DFT results

matlockite-type barium fluorochloride was studied in LAK, where its longitudinal elastic wave velocity equals 4.20 km s⁻¹, its v_T equals 2.18 km s⁻¹ and its T_Debye equals 252 K.
perovskite samarium chromite was studied in rVV10, where its longitudinal elastic wave velocity equals 6.51 km s⁻¹, its v_T equals 3.52 km s⁻¹ and its T_Debye equals 514 K.
chalcopyrite CdGeAs2 (I-42d) was studied in r2SCAN+rVV10, where its longitudinal elastic wave velocity equals 4.34 km s⁻¹, its v_T equals 2.35 km s⁻¹ and its T_Debye equals 265 K. As measured, it has a longitudinal speed of sound of 3.78 km/s and a Debye temperature of 253 K (single crystal).
Within PBEsol, α-Al2O3 (R-3c) is found to have a longitudinal elastic wave velocity of 10.6 km s⁻¹, a v_T of 6.22 km s⁻¹ and a T_Debye of 1002 K. In the lab, it shows a longitudinal speed of sound of 11.15 km/s (corundum), a transverse speed of sound of 6360 m/s (ceramic, sample density 3.80 g/cm3) and a Debye temperature of 1024.8 K (α-Al2O3, 300 K, from elastic constants, Hill average of single-crystal constants, ultrasonic pulse).
Within MS2, hcp Tm (P63/mmc) is found to have a longitudinal elastic wave velocity of 3.10 km s⁻¹, a v_T of 1.86 km s⁻¹ and a T_Debye of 200 K. In experiments on Tm (P63/mmc), the longitudinal speed of sound is 3.009 km/s (293 K), the transverse speed of sound is 1.809 km/s (293 K) and the Debye temperature is 200 K (0 K, from elastic constants).
KTaO3 (Pm-3m) was studied in BLYP, where its longitudinal elastic wave velocity equals 7.09 km s⁻¹, its v_T equals 4.20 km s⁻¹ and its T_Debye equals 581 K. In experiments on KTaO3 (Pm-3m), the Debye temperature is 594 K (cubic perovskite, from elastic constants, low-temperature limit).
Within r2SCAN, half-Heusler TiCoSb (F-43m) is found to have a longitudinal elastic wave velocity of 5.94 km s⁻¹, a v_T of 3.35 km s⁻¹ and a T_Debye of 433 K. Experiment gives TiCoSb (F-43m) a longitudinal speed of sound of 5.699 km/s, a transverse speed of sound of 3.237 km/s and a Debye temperature of 417 K (half-Heusler, from elastic constants, sound velocity measurement).
Within rVV10, PbSe2Ta (P-6m2) is found to have a longitudinal elastic wave velocity of 3.17 km s⁻¹, a v_T of 1.56 km s⁻¹ and a T_Debye of 161 K. When it is measured, the Debye temperature is 144 K (single crystal, calorimetric, low-temperature heat capacity).
manganese metagermanate (MnGeO3) (Pbca) was studied in revPBE+D3 (remark: D3 may have made this false), where its longitudinal elastic wave velocity equals 5.55 km s⁻¹, its v_T equals 2.85 km s⁻¹ and its T_Debye equals 411 K. When it is measured, the Debye temperature is 230 K (orthopyroxene (enstatite type), calorimetric, from heat capacity between 15.6 and 29 K). When MnGeO3 (ilmenite structure, R-3) is measured, the longitudinal speed of sound is 6.96 km/s (polycrystal) and the transverse speed of sound is 3.61 km/s (polycrystal).
Within PBE, CsCl-type cesium iodide is found to have a longitudinal elastic wave velocity of 2.01 km s⁻¹, a v_T of 1.14 km s⁻¹ and a T_Debye of 100 K. In experiments on CsI (Pm-3m), the longitudinal speed of sound is 2.225 km/s (CsCl type, 286 K, Hill average of single-crystal elastic constants, ultrasonic pulse), the transverse speed of sound is 1.276 km/s (CsCl type, 286 K, Hill average of single-crystal elastic constants, ultrasonic pulse) and the Debye temperature is 127 K.
Within vdW-DF2, aluminum (Al) is found to have a longitudinal elastic wave velocity of 5.70 km s⁻¹, a v_T of 2.71 km s⁻¹ and a T_Debye of 353 K. When it is measured, the longitudinal speed of sound is 6.42 km/s (polycrystal, 295 K), the transverse speed of sound is 3000 m/s (approximate, rounded value) and the Debye temperature is 385 K (calorimetric, Debye fit near T = 0.3 theta).
rock-salt europium telluride was studied in LAK, where its longitudinal elastic wave velocity equals 3.27 km s⁻¹, its v_T equals 1.96 km s⁻¹ and its T_Debye equals 190 K. As measured, it has a Debye temperature of 189 K (NaCl type, from elastic constants).
Within AM05, tetraindium triselenide (In4Se3) (Pnnm) is found to have a longitudinal elastic wave velocity of 2.91 km s⁻¹, a v_T of 1.65 km s⁻¹ and a T_Debye of 179 K. As measured, it has a longitudinal speed of sound of 3.15 km/s (polycrystal, ultrasonic measurement), a transverse speed of sound of 1.81 km/s (polycrystal, ultrasonic measurement) and a Debye temperature of 198 K (from elastic constants, ultrasonic pulse-echo).
Within LAK, vanadium aluminum carbide MAX phase is found to have a longitudinal elastic wave velocity of 8.73 km s⁻¹, a v_T of 5.33 km s⁻¹ and a T_Debye of 764 K. Measurements on it find a longitudinal speed of sound of 7.989 km/s (polycrystal, ultrasonic speeds of sound), a transverse speed of sound of 4.91 km/s (by ultrasonic pulse echo, on a polycrystal) and a Debye temperature of 658 K (polycrystal, calorimetric, low-temperature heat capacity).
Within PBE+D3, B2Co3Y (P6/mmm) is found to have a longitudinal elastic wave velocity of 7.30 km s⁻¹, a v_T of 4.23 km s⁻¹ and a T_Debye of 635 K. Measurements on it find a Debye temperature of 573 K (calorimetric, specific heat).
Within PBE+D3, As2LaPd2 (I4/mmm) is found to have a longitudinal elastic wave velocity of 4.45 km s⁻¹, a v_T of 2.23 km s⁻¹ and a T_Debye of 277 K. In the lab, it shows a Debye temperature of 261 K (calorimetric, low-temperature specific heat).
Within vdW-DF2, PdIn (Pm-3m) is found to have a longitudinal elastic wave velocity of 3.19 km s⁻¹, a v_T of 1.25 km s⁻¹ and a T_Debye of 154 K.
Within MS2, triiron silicide (Fe3Si) (Fm-3m) is found to have a longitudinal elastic wave velocity of 7.26 km s⁻¹, a v_T of 4.09 km s⁻¹ and a T_Debye of 606 K. As measured, Fe3Si (Fm-3m) has a Debye temperature of 501 K (from elastic constants at 0 K).
Within r2SCAN, vulcanite copper monotelluride (Pmmn) is found to have a longitudinal elastic wave velocity of 2.29 km s⁻¹, a v_T of 1.32 km s⁻¹ and a T_Debye of 140 K.
Within PBE+D3, fluorite-type lutetium dihydride (Fm-3m) is found to have a longitudinal elastic wave velocity of 4.32 km s⁻¹, a v_T of 2.54 km s⁻¹ and a T_Debye of 383 K. When it is measured, the Debye temperature is 361 K.
CsCl-type CdTm (Pm-3m) was studied in AM05, where its longitudinal elastic wave velocity equals 3.34 km s⁻¹, its v_T equals 1.78 km s⁻¹ and its T_Debye equals 200 K.
Within PBE, dicalcium cuprate (Ca2CuO3) (Immm) is found to have a longitudinal elastic wave velocity of 6.79 km s⁻¹, a v_T of 3.82 km s⁻¹ and a T_Debye of 529 K. In experiments on Ca2CuO3 (Immm), the Debye temperature is 513 K (polycrystal, calorimetric, heat capacity fit).
CsO6Os2 (Fd-3m) was studied in PBE, where its longitudinal elastic wave velocity equals 5.74 km s⁻¹, its v_T equals 3.35 km s⁻¹ and its T_Debye equals 449 K. As measured, it has a Debye temperature of 232 K (β-pyrochlore).
Within revPBE, alpha-cesium chloride is found to have a longitudinal elastic wave velocity of 2.17 km s⁻¹, a v_T of 1.13 km s⁻¹ and a T_Debye of 97.1 K. In the lab, it shows a longitudinal speed of sound of 2.82 km/s (CsCl type, 286 K, Hill average from single-crystal constants, ultrasonic pulse), a transverse speed of sound of 1.594 km/s (CsCl type, 286 K, Hill average from single-crystal constants, ultrasonic pulse) and a Debye temperature of 175 K (from measurements near half the Debye temperature).
skutterudite iridium triantimonide was studied in vdW-DF2, where its longitudinal elastic wave velocity equals 4.08 km s⁻¹, its v_T equals 2.43 km s⁻¹ and its T_Debye equals 261 K. In experiments on it, the longitudinal speed of sound is 4675 m/s (skutterudite, 298 K, ultrasonic), the transverse speed of sound is 2717 m/s (skutterudite, 298 K, ultrasonic) and the Debye temperature is 303 K (skutterudite).
half-Heusler BiLuPt was studied in OFR2, where its longitudinal elastic wave velocity equals 3.51 km s⁻¹, its v_T equals 1.84 km s⁻¹ and its T_Debye equals 213 K. In experiments on it, the Debye temperature is 190 K (cubic half-Heusler, calorimetric, specific heat).
Within optB88-vdW, calcium fluoride (CaF2) (Fm-3m) is found to have a longitudinal elastic wave velocity of 6.65 km s⁻¹, a v_T of 3.60 km s⁻¹ and a T_Debye of 498 K. When it is measured, the longitudinal speed of sound is 6.667 km/s (fluorite, 298 K, Hill average of single-crystal constants, pulse ultrasonic), the transverse speed of sound is 3.659 km/s (fluorite, 298 K, Hill average of single-crystal constants, pulse ultrasonic) and the Debye temperature is 474 K (representative value).
Within PBE, cubic barium stannate is found to have a longitudinal elastic wave velocity of 6.04 km s⁻¹, a v_T of 3.58 km s⁻¹ and a T_Debye of 483 K. Measurements on it find a longitudinal speed of sound of 6.37 km/s (at 95% of full density, at room temperature, by ultrasonic pulse-echo, on a polycrystal), a transverse speed of sound of 3.81 km/s (at 95% of the theoretical density, at room temperature, by ultrasonic pulse-echo, on a sintered polycrystal) and a Debye temperature of 522 K (cubic, ceramic, from elastic constants).
GdRh2Si2 (I4/mmm) was studied in LAK, where its longitudinal elastic wave velocity equals 5.88 km s⁻¹, its v_T equals 3.44 km s⁻¹ and its T_Debye equals 442 K.
CoSb2O6 (P42/mnm) was studied in vdW-DF2, where its longitudinal elastic wave velocity equals 6.43 km s⁻¹, its v_T equals 3.56 km s⁻¹ and its T_Debye equals 500 K.
Within PBE+D3, chalcopyrite zinc tin arsenide is found to have a longitudinal elastic wave velocity of 4.30 km s⁻¹, a v_T of 2.39 km s⁻¹ and a T_Debye of 268 K. As measured, it has a transverse speed of sound of 2.49 km/s and a Debye temperature of 271 K (chalcopyrite, calorimetric, 0 K value, low-temperature specific heat).
rock-salt niobium carbide (Fm-3m) was studied in LAK, where its longitudinal elastic wave velocity equals 8.76 km s⁻¹, its v_T equals 5.27 km s⁻¹ and its T_Debye equals 767 K. As measured, NbC (Fm-3m) has a Debye temperature of 761 K (calorimetric, per gram-atom of alloy, low-temperature heat capacity).